Calculated properties

SevenNet-0 (machine-learned potential) run on kesterite copper zinc tin selenide, -0.75% biaxial strain in the (001) plane finished: atomic volume = 23.8 Å³ per atom; vs experiment: unstrained Cu2ZnSnSe4 (I-42m): volume 22.93 Å³/atom (diffraction)
PET-OMat-S (machine-learned potential) run on AlNi6Pd in P4/mmm, #123, +0.8% biaxial strain in the (001) plane finished: atomic volume = 11.7 Å³ per atom
GW (G0W0 from LDA) run on orthorhombic perovskite potassium metaniobate, +2% uniaxial strain along [100] finished: calculated band gap E_g = 3.48 eV
rev-vdW-DF2 run on germanium(II) sulfide in P6_3mc, #186 finished: calculated band gap E_g = 0.87 eV; vs experiment: GeS (Pnma): band gap 1.65 eV
DFT (PBEsol) run on Pb3V2O7 in I4/mmm (remark: without LO-TO splitting) finished: ω_max(Γ) = 534 cm-1
DFT (PBE) run on TaSbSe5 in Pm, #6 finished: heat of formation = -0.28 eV per atom
HSE06@PBE run on CLYC (caesium lithium yttrium chloride) finished: calculated band gap E_g = 6.56 eV; vs experiment: band gap 7.5 eV (estimate from optical spectroscopy)
HSE06 hybrid DFT run on GeHf2O6 in C222, #21, -1% biaxial strain in the (100) plane finished: calculated minimum direct band gap = 6.004 eV
r2SCAN meta-GGA run on Pb4HgRh in I422, #97, -0.75% uniaxial strain along [100] finished: atomic volume = 25.4 Å³ per atom
r2SCAN meta-GGA run on PbSnSr2O6 in Pmm2, #25 (remark: doubtful: it includes the strain energy of another functional's geometry) finished: heat of formation = -2.15 eV per atom
DFT (PBE) run on CuK2Sb in Cmcm, #63 finished: calculated minimum direct band gap = 1.289 eV
DFT-LDA run on CuNiRh2 in Cm, #8, -1.5% uniaxial strain along [100] finished: atomic volume = 12.0 Å³ per atom